Compound  Symmetry  Case  Theory  Result  experiment
HfGaGe  Cmcm  -  r²SCAN+rVV10  bulk modulus B0 122 GPa  -
BaLaGaO₄  P2₁2₁2₁  -  r²SCAN  density ρ 6.33 g/cm3; decomposition energy (negative if stable) -19 meV per atom; crystal binding energy relative to isolated atoms 5.87 eV per atom  -
(121)-oriented Al₄Si surface  I4/m  -  r²SCAN  vacuum work function 4.02 eV  -
Hf₄MoIr₃  I4/mmm  -  r²SCAN  Wulff shape elongation 1; flatness of the Wulff polyhedron 1.07; weighted surface energy of the Wulff shape 2.27 J/m2; 5 nm particle formation energy -0.560 eV per atom; sphericity of the Wulff shape 0.95  -
Sr₃Ta₄O₁₂  Im3̄m  -  r²SCAN  formation energy -3.23 eV per atom  -
Rb₂Ta₁₅O₃₂  R3̄  -  r²SCAN  largest atomic magnetic moment 0.06 Bohr magnetons; saturation magnetic polarisation Js 0.02 T; absolute value of the spin polarization at EF 99 %; E(lowest non-FM order) − E(FM) 9 meV per magnetic atom  -
Ba2N  R-3m  face: (1 0 4)  r²SCAN+rVV10  surface energy of the most stable (104) termination 0.33 J/m2; work function Φ of the (104) surface (lowest-energy termination) 2.16 eV  -
Sr3(BO3)2  R-3c  no spin  r²SCAN  atomic volume 13.5 Å3/atom  Sr3(BO3)2 (R-3c): volume 13.48 Å³/atom (diffraction)
TiNb3O6  R-3  (10-11) surface  r²SCAN+U  ionisation energy 4.61 eV  -
hcp Sc  P63/mmc  no spin  r²SCAN+rVV10  density ρ 3.03 g/cm3; crystal binding energy relative to isolated atoms 4.18 eV per atom; D(EF) 2.025 per eV per atom  Sc (P63/mmc): cohesive energy 377.8 kJ/mol; Sc (hexagonal, P63/mmc): density 2.99 g/cm³ (298 K)
ordered Mg₀.₈Zn₀.₂O  C2/m  -  derived from HSE06, and from the study of doping limits (r²SCAN, against HSE06's band edges)  separation of the n-type and p-type Fermi-level pinning energies 3.71 eV  -
Mn₆Si₂B  P6̄2m  -  r²SCAN  formation energy -0.31 eV per atom  -
Zr₅Pb₃B  P6₃/mcm  -  r²SCAN  density ρ 9.44 g/cm3; decomposition energy (negative if stable) -51 meV per atom; crystal binding energy relative to isolated atoms 5.33 eV per atom; D(EF) 0.46 per eV per atom  -
Hf4SiC2  Cmcm  -  r²SCAN  density ρ 11.79 g/cm3; decomposition energy (negative if stable) 67 meV per atom; crystal binding energy relative to isolated atoms 7.42 eV per atom; D(EF) 0.33 per eV per atom  -
Zr₆MnTe₂  P6̄2m  -  r²SCAN  bulk modulus B0 109 GPa  -
LiDySe2  R-3m  -  r²SCAN+rVV10  shallow-donor binding energy in the hydrogenic effective-mass approximation 26.6 meV; effective donor Bohr radius aD 14.5 Å; static relative permittivity εr screening a point charge 18.0  -